Compound & Symmetry & Case & measured & Method & Remark & Result \\
\hline
ZrGe2O6 & P-31m, no. 162 & - & - & RPA@r2SCAN & - & E_form -2.46 eV/atom \\
KAlSbH & R3m, no. 160 & ε_biax = +2% in the (0001) plane & - & vdW-DF3-opt1 & - & calculated smallest direct gap 1.732 eV \\
Ag-Ni-Sn compound Ag2Ni3Sn2 & R-3m, no. 166 & - & - & LDA & - & average volume per atom 15.0 A^3/atom \\
KNa3Se2 (potassium sodium selenide) & P-4m2, no. 115 & - & - & PBEsol & without LO-TO splitting & highest optical phonon frequency at Γ 202 1/cm \\
AlGaSb2O8 & P2 & -0.5% biaxial strain in the (001) plane & - & PBEsol & - & average volume per atom 10.3 A^3/atom \\
RbNaMgO2 (rubidium sodium magnesium oxide) & C2/c, no. 15 & ε_biax = +3% in the (001) plane & - & r²SCAN & - & largest Rb–ligand distance in the first coordination shell 3.314 Å; out-of-plane strain normal to (001) -1.914 % \\
Zn2ScAl3O8 & R-3m & - & - & DSH & - & calculated smallest direct gap 7.046 eV \\
zinc(II) oxide & P3m1, no. 156 & (0001) biaxial strain, ε∥ = +2.4%, ε⊥ = 0 & unstrained ZnO (P63mc): highest zone-centre phonon 551.7 cm⁻¹ (single crystal, 10 K, inelastic neutron scattering) & PET-OMat-S (machine-learned potential) & without LO-TO splitting & highest optical phonon frequency at Γ 494 1/cm \\
Ga3PAsSb & Imm2, no. 44 & - & - & r²SCAN & - & average volume per atom 23.8 A^3/atom \\
NaBTiO4 & I-4 & - & - & MACE-MPA-0 (machine-learned potential) & - & K0 55 GPa \\
XA-type Fe2CoSi & - & ε_biax = -0.75% in the (001) plane & - & PBEsol & - & average volume per atom 10.5 A^3/atom \\
BaBiAsO6 & P312, no. 149 & - & - & r2SCAN+D3(BJ)-ATM & - & electron band mass 0.50 mₑ \\
MgIn2SeSTe2 & P1, no. 1 & - & - & PBEsol & - & E_form -0.58 eV/atom \\
Hf-Ti-Pt compound Hf2TiPt9 & P-3m1, no. 164 & - & - & PBEsol & - & K0 261 GPa \\
K4GaBr5 & I4 & +2% biaxial strain in the (001) plane & - & HSE06 & - & calculated Eg 4.41 eV \\
K2CaH3F & Immm, no. 71 & ε_biax = +1% in the (001) plane & - & PBEsol+D4 & - & lowest q = 0 optical phonon frequency ν_opt (minus sign if imaginary) 68.48 1/cm \\
Sr2PdTeO6 & C2/m, no. 12 & - & - & PBEsol & - & harmonic mean of the directional hole effective masses 3.068 mₑ; G_VRH 42.22 GPa; E_Hill 113.2 GPa; ν_VRH 0.340; longitudinal acoustic velocity (polycrystalline average) 5.333 km s⁻¹ \\
Al2PSb & R3m, no. 160 & - & - & LDA & - & calculated smallest direct gap 0.587 eV \\
ZnAlGaSe2STe & P1 & - & - & TASK & - & harmonic mean of the directional hole effective masses 0.412 mₑ \\
alpha-titanium & - & ε_biax = -2.4% in the (10-10) plane & - & vdW-DF & - & lowest q = 0 optical phonon frequency ν_opt (minus sign if imaginary) 135.5 1/cm \\
Mg2Pb2SnS5 (magnesium lead tin sulfide) & R3m, no. 160 & under uniaxial strain of +2.4% in the [0001] direction, other dimensions fixed & - & PBEsol & without LO-TO splitting & highest optical phonon frequency at Γ 311 1/cm \\
LiCd2GaS4 (lithium cadmium gallium sulfide) & I-42m, no. 121 & ε_biax = -1.5% in the (001) plane & - & HSE03 & - & calculated Eg 2.83 eV \\
Ta-Ir-Ga compound TaIrGa5 & P4/mmm, no. 123 & - & - & PET-OMat-S (machine-learned potential) & - & elastic constant C44 48.23 GPa; ν_VRH 0.370; longitudinal acoustic velocity (polycrystalline average) 4.127 km s⁻¹; polycrystalline transverse sound velocity 1.876 km s⁻¹; Debye temperature derived from elastic moduli 245.4 K \\
Ba2SrCaS4 (barium strontium calcium sulfide) & P2/m, no. 10 & - & - & PET-MAD-S 1.6+D3(BJ) (machine-learned potential) & - & average volume per atom 28.7 A^3/atom \\